Computed values

- TaSiC2 (P63mc): MACE-MPA-0 (machine-learned potential) lowest q = 0 optical phonon frequency ν_opt (minus sign if imaginary) 52.46 cm⁻¹
- ordered Hf0.5Zr0.5Si2 (No. 38): MACE-MPA-0 (machine-learned potential) lowest q = 0 optical phonon frequency ν_opt (minus sign if imaginary) 118.6 cm⁻¹
- BAlAsBi (No. 160): DFT-PBEsol lowest q = 0 optical phonon frequency ν_opt (minus sign if imaginary) 64.32 cm⁻¹
- CrVCSi (No. 160): PET-OMat-S (machine-learned potential) lowest q = 0 optical phonon frequency ν_opt (minus sign if imaginary) 122.5 cm⁻¹
- NbSSe, sheet: SevenNet-0 (machine-learned potential) lowest q = 0 optical phonon frequency ν_opt (minus sign if imaginary) 132.8 cm⁻¹
- h-Al2Ti, ε_biax = -3.6% in the (001) plane: DFT-PBEsol lowest q = 0 optical phonon frequency ν_opt (minus sign if imaginary) 237.8 cm⁻¹
- BN (boron nitride) (No. 194): rVV10 lowest q = 0 optical phonon frequency ν_opt (minus sign if imaginary) 36.08 cm⁻¹
- TiC2O6 (C222): DFT-PBE lowest q = 0 optical phonon frequency ν_opt (minus sign if imaginary) -97.88 cm⁻¹, average high-frequency dielectric constant 3.931
- K2NiF4-type barium orthoplumbate, pressure: 20 GPa: vdW-DF-C09 lowest q = 0 optical phonon frequency ν_opt (minus sign if imaginary) 99.43 cm⁻¹
- rutile titanium(IV) oxide (No. 136), under uniaxial strain of +2% in the [001] direction: Buckingham (force field) lowest q = 0 optical phonon frequency ν_opt (minus sign if imaginary) 143.6 cm⁻¹
- ordered Ga0.5Al0.5N (No. 123): DFT-PBEsol lowest q = 0 optical phonon frequency ν_opt (minus sign if imaginary) 223.4 cm⁻¹
- rhombohedral lanthanum aluminium oxide: DFT-PBEsol lowest q = 0 optical phonon frequency ν_opt (minus sign if imaginary) 25.56 cm⁻¹, average high-frequency dielectric constant 4.756, mean long-wavelength refractive index 2.181, Δn (ne − no) -0.019; vs expt.: electronic permittivity = 4.51 (perovskite, single crystal, FTIR reflectivity with factorized TO-LO fit), refractive index = 2 (single crystal, at 611 nm)
- WP (P-6m2), on the lattice of NbP: DFT-r2SCAN lowest q = 0 optical phonon frequency ν_opt (minus sign if imaginary) 311.8 cm⁻¹
- L12 Al3Lu (No. 221), +2% equibiaxial strain in (001), other strain components zero: PET-OMAD-S (machine-learned potential) lowest q = 0 optical phonon frequency ν_opt (minus sign if imaginary) 147.5 cm⁻¹
- wurtzite gallium monoarsenide: GFN1-xTB (tight binding) lowest q = 0 optical phonon frequency ν_opt (minus sign if imaginary) 46.98 cm⁻¹
- Sn3SeTe2 (No. 164), +2.4% equibiaxial strain in (0001), other strain components zero: DFT-PBE lowest q = 0 optical phonon frequency ν_opt (minus sign if imaginary) -55.10 cm⁻¹